Simulation summary

Bi$_2$Ca$_4$O in I4/mmm, no. 139 / r2SCAN (remark: without LO-TO splitting) / highest Γ-point phonon frequency 316 1/cm
ZnLi$_6$O$_4$ in P4$_2$/nmc, no. 137, +0.5% (001) biaxial strain / rigid-ion Morse (force field) (remark: without LO-TO splitting) / highest Γ-point phonon frequency 730 1/cm
B2 MgSc in Pm-3m / CHGNet 0.3.0 (machine-learned potential) (remark: without LO-TO splitting) / highest Γ-point phonon frequency 137 1/cm
Ge$_7$Si in P3m1, no. 156, +3% biaxial strain in (0001), no Poisson relaxation / GFN1-xTB (tight binding) (remark: without LO-TO splitting) / highest Γ-point phonon frequency 282 1/cm
PbGe$_4$Si$_7$ in Cm, no. 8 / PBEsol (remark: without LO-TO splitting) / highest Γ-point phonon frequency 477 1/cm
GaInAsBi in Pmm2 / PBEsol (remark: without LO-TO splitting) / highest Γ-point phonon frequency 212 1/cm
α-cristobalite SiO2 in P41212, -1.5% uniaxial strain along [001] / Vashishta (force field) (remark: without LO-TO splitting) / highest Γ-point phonon frequency 596 1/cm [expt.: unstrained SiO2 (P41212): highest zone-centre phonon 1196 cm⁻¹ (powder, infrared spectroscopy)]
hcp Cd, ε_[11-20] = +0.75%, uniaxial / PBE (remark: without LO-TO splitting) / highest Γ-point phonon frequency 122 1/cm
Al$_2$AsSb in P4/mmm, no. 123, external pressure of 4 GPa / LDA (remark: without LO-TO splitting) / highest Γ-point phonon frequency 301 1/cm
LaAlH6 in R-3m / PBEsol (remark: without LO-TO splitting) / highest Γ-point phonon frequency 1623 1/cm
Sn2HgSeTe2 in P3m1 / PET-OMat-S (machine-learned potential) (remark: without LO-TO splitting) / highest Γ-point phonon frequency 120 1/cm
InScYN$_3$ in P3m1, no. 156, applied [11-20]–[0001] shear of +3.6% / PET-OMat-S (machine-learned potential) (remark: without LO-TO splitting) / highest Γ-point phonon frequency 577 1/cm
CuLi$_2$O$_2$ in Immm, no. 71 / PBEsol (remark: without LO-TO splitting) / highest Γ-point phonon frequency 615 1/cm
BiVO4 in Cmmm / SevenNet-l3i5 (machine-learned potential) (remark: without LO-TO splitting) / highest Γ-point phonon frequency 541 1/cm [expt.: BiVO4 (monoclinic, C2/c): highest zone-centre phonon 825 cm⁻¹ (powder, Raman spectroscopy)]
Ca$_2$AsCl in P3m1, no. 156 / PBE+D3 (remark: without LO-TO splitting) / highest Γ-point phonon frequency 254 1/cm
YLaH$_6$O$_6$ in P-6, no. 174, in the unit cell of YInH$_6$O$_6$ / PBEsol (remark: without LO-TO splitting) / highest Γ-point phonon frequency 3627 1/cm
matlockite-type LaOCl, +1.5% (001) biaxial strain / PBE (remark: without LO-TO splitting) / highest Γ-point phonon frequency 435 1/cm
ZnS in P63/mmc, on the lattice of NiS / CHGNet 0.3.0 (machine-learned potential) (remark: without LO-TO splitting) / highest Γ-point phonon frequency 391 1/cm [expt.: unstrained ZnS (F-43m): highest zone-centre phonon 276.9 cm⁻¹ (inelastic neutron scattering at room temperature)]
AlLaSe$_3$ in I-4m2, no. 119 / PET-OMat-S+D3(BJ) (machine-learned potential) (remark: without LO-TO splitting) / highest Γ-point phonon frequency 363 1/cm
SnSiO$_4$ in Cmmm, no. 65, +1% (001) biaxial strain / PBEsol (remark: without LO-TO splitting) / highest Γ-point phonon frequency 806 1/cm
GaIn$_3$SbAs$_3$ in Pm, no. 6 / PBE (remark: without LO-TO splitting) / highest Γ-point phonon frequency 220 1/cm
InAlO3 in R3m, -3% biaxial strain in the (11-20) plane / PBEsol (remark: without LO-TO splitting) / highest Γ-point phonon frequency 693 1/cm
RbCl in P6$_3$/mmc, no. 194 / LDA (remark: without LO-TO splitting) / highest Γ-point phonon frequency 155 1/cm [expt.: RbCl (Fm-3m): highest zone-centre phonon 118 cm⁻¹ (film, far-infrared transmission)]
SnGeO$_4$ in Cmmm, no. 65, applied [001]–[010] shear of +1.8% / MACE-MPA-0 (machine-learned potential) (remark: without LO-TO splitting) / highest Γ-point phonon frequency 733 1/cm
SiGe in Amm2, no. 38, +2.4% (100) biaxial strain / LDA (remark: without LO-TO splitting) / highest Γ-point phonon frequency 448 1/cm [expt.: Si0.5Ge0.5 (diamond-type random alloy, Fd-3m): highest zone-centre phonon 490 cm⁻¹ (film, 300 K, Raman scattering)]
NaCl-type InSb, +1.5% (001) biaxial strain / r2SCAN (remark: without LO-TO splitting) / highest Γ-point phonon frequency 114 1/cm [expt.: unstrained InSb (F-43m): highest zone-centre phonon 179.5 cm⁻¹ (300 K, THz-TDS and far-FTIR reflectivity)]
Hg$_2$LiSi$_2$ in P4/mbm, no. 127 / MACE-MPA-0 (machine-learned potential) (remark: without LO-TO splitting) / highest Γ-point phonon frequency 314 1/cm
AlGaNSb in Pmm2, no. 25 / PBE (remark: without LO-TO splitting) / highest Γ-point phonon frequency 693 1/cm
delafossite AgInO2 in R-3m, -1.2% biaxial strain in the (10-10) plane / PET-OMAD-S (machine-learned potential) (remark: without LO-TO splitting) / highest Γ-point phonon frequency 614 1/cm [expt.: unstrained AgInO2 (3-layer polytype, R-3m): highest zone-centre phonon 614 cm⁻¹ (powder, Raman)]
FeB-type TiSi, ε_[001] = +2%, uniaxial / r2SCAN (remark: without LO-TO splitting) / highest Γ-point phonon frequency 461 1/cm
ZrS$_2$ in P-3m1, no. 164 / vdW-DF-cx (remark: without LO-TO splitting) / highest Γ-point phonon frequency 326 1/cm [expt.: highest zone-centre phonon 332.7 cm⁻¹ (1T trigonal (phase I), powder, Raman scattering)]
Zn$_2$STe in R3m, no. 160, +1.6% biaxial strain in (0001), no Poisson relaxation / PBEsol (remark: without LO-TO splitting) / highest Γ-point phonon frequency 289 1/cm